When Cd2CuGeO4 [Cm] (on the lattice of Mg2CuGeO4) is calculated with GGA-PBE (remark: doubtful: a control may not isolate what it is meant to, or may not be quite as described), the mean nearest-neighbour (NN) spacing is 1.971 Å and the d_avg (Cd site to first-shell neighbours) is 2.379 Å.
When La2NiSnO6 [P4/mmm] (on the lattice of La2NiGeO6) is calculated with GGA-PBEsol, the mean nearest-neighbour (NN) spacing is 2.033 Å and the avg. NN distance at the Sn site (6 neighbors) is 1.934 Å.
When PtPdGeSi [P2_1/m] (+1% biaxial strain in the (100) plane) is calculated with GGA-PBE, the calculated energy band gap is 0.00 eV.
We ran GGA-PBEsol on Sc2AlN3 [R3] and found that its electron effective mass m* is 0.59 mₑ.
We ran PET-OMat-S (machine-learned potential) on ordered Sn0.25Ge0.75O2 [Cmmm] (-1.2% uniaxial strain along [010]) and found that its ΔE vs. the undeformed cell is 1.746 meV/atom and its σ (uniaxial, tension positive) is -4.490 GPa.
When lead zirconate [Amm2] is calculated with LDA, the cell volume per atom is 14.1 Å^3/atom. When it is measured, the volume is 14.36 Å³/atom (diffraction).
We ran PET-OMAD-S (machine-learned potential) on Pt5Pd3Si8 [Pm] (+1% uniaxial strain along [001]) and found that its ΔE vs. the undeformed cell is 0.663 meV/atom and its σ (uniaxial, tension positive) is 1.481 GPa.
When AgPb4Se4S4 [R3m] is calculated with PBE+D3(BJ), the density of states within about 0.4 eV of the Fermi energy is 0.481 states/eV per atom.
When Be3ZnO4 [Amm2] (+2.4% shear strain between [001] and [010]) is calculated with GGA-PBEsol, the calculated lowest direct band-gap energy E_dir is 3.567 eV.
When AgBr [F-43m] (+0.5% biaxial strain in the (001) plane) is calculated with GGA-PBE (remark: doubtful), the total (electronic + ionic) dielectric constant is 7.6. Experiment gives unstrained AgBr (face centered cubic, Fm-3m) a static permittivity of 13.1.
When Co2ZrSi2 [I4/mmm] (-0.75% uniaxial strain along [110]) is calculated with WC, the density of states within about 0.2 eV of the Fermi energy is 0.491 states/eV per atom.
We ran PBEsol+SOC on MgAg [R-3m] (-4.5% biaxial strain in the (0001) plane) and found that its density of states within about 0.2 eV of the Fermi energy is 0.307 states/eV per atom.
When K2Cr9O19 [C2/m] is calculated with PBE+U, the ΔEf is -1.88 eV per atom.
When ordered InGa0.5Al0.5O3 [P-6m2] is calculated with GGA-PBEsol, the cell volume per atom is 11.3 Å^3/atom.
We ran GGA-PBEsol on tetrataenite (NiFe) (+1% biaxial strain in the (001) plane, other dimensions held) and found that its net spin moment is 1.60 Bohr magnetons per atom. When unstrained NiFe (alloy, Fm-3m) is measured, the saturation moment per atom is 1.64 μB (magnetic induction).
When PtCrO2 [C2/m] (+2.4% uniaxial strain along [001]) is calculated with LDA, the net spin moment is 0.00 Bohr magnetons per atom.
We ran LDA on TeMoO6 [Pmm2] (at 12 GPa) and found that its density of states within about 0.2 eV of the Fermi energy is 0.037 states/eV per atom.
When Ag3Cu3Sn2 [Amm2] (+0.8% biaxial strain in the (001) plane) is calculated with LDA, the density of states within about 0.2 eV of the Fermi energy is 0.267 states/eV per atom.
We ran LDA on Au3AsS3 [R3c] and found that its mh* (harmonic average over directions) is 0.470 mₑ.
When ordered Hf0.5Ti0.5WO4 [Pmmm] (-2.4% biaxial strain in the (010) plane) is calculated with LAK, the density of states within about 0.4 eV of the Fermi energy is 0.539 states/eV per atom.
We ran GGA-PBE on La3TiAl2O9 [P4/mmm] (+1% biaxial strain in the (001) plane) and found that its density of states within about 0.4 eV of the Fermi energy is 0.166 states/eV per atom, its spin polarization around the Fermi energy is 39.64 % and its maximum site-projected spin moment is 0.611 Bohr magnetons.
When β-NaS [P63/mmc] (+0.5% biaxial strain in the (0001) plane) is calculated with GGA-PBEsol, the frequency of the lowest Γ-point optical mode (negative values denote imaginary frequencies) is 65.19 cm-1.
We ran PET-OMAD-S (machine-learned potential) on Ni5Ge3 [C2/c] and found that its cell volume per atom is 12.0 Å^3/atom.
We ran GGA-PBEsol on ordered Ge2.5Si0.5N4 [F-43m] and found that its electron effective mass m* is 0.37 mₑ.
When TiPtPd2Si4 [Pm] (-2% uniaxial strain along [010]) is calculated with GGA-PBE, the density of states within about 0.2 eV of the Fermi energy is 0.551 states/eV per atom.
We ran GGA-PBE on CuCr2Se4 [Fd-3m] (-0.8% uniaxial strain along [001]) and found that its density of states within about 0.4 eV of the Fermi energy is 0.327 states/eV per atom, its spin polarization around the Fermi energy is 62.92 % and its maximum site-projected spin moment is 2.975 Bohr magnetons. Experiment gives unstrained CuCr2Se4 (spinel, Fd-3m) an ordered moment of 2.8079 μB (for Cr, 4.2 K, B site).
When ordered W0.125Mo0.875N [P-6m2] (-0.5% uniaxial strain along [0001]) is calculated with GGA-PBEsol, the density of states within about 0.4 eV of the Fermi energy is 0.392 states/eV per atom, the ΔE vs. the undeformed cell is 0.572 meV/atom and the σ (uniaxial, tension positive) is -3.605 GPa.
We ran GGA-PBE on NaCrTeS4 [P2/m] (-1.5% uniaxial strain along [010]) and found that its maximum site-projected spin moment is 2.848 Bohr magnetons, its ΔE vs. the undeformed cell is 1.581 meV/atom and its σ (uniaxial, tension positive) is -1.367 GPa.
We ran HSE06@PBE on ZrSi5C6 [P31m] and found that its calculated lowest direct band-gap energy E_dir is 2.345 eV.
We ran GGA-PBE on layered hexagonal scandium nitride and found that its mass density is 3.624 g/cm³, its mean nearest-neighbour (NN) spacing is 2.150 Å, its lattice parameter along the a axis is 3.724 Å, its c-axis length is 4.499 Å and its avg. NN distance at the Sc site (4 neighbors) is 2.175 Å. As measured, ScN (phase not stated) has a density of 4.21 g/cm³ (theoretical density, cubic).
When rock-salt CaTe [Fm-3m] is calculated with GW (G₀W₀@PBE), the calculated energy band gap is 3.07 eV. As measured, it has an optical gap of 4.1 eV.
We ran GGA-PBEsol on Ga5AlP6 [P3m1] and found that its mh* (harmonic average over directions) is 0.229 mₑ.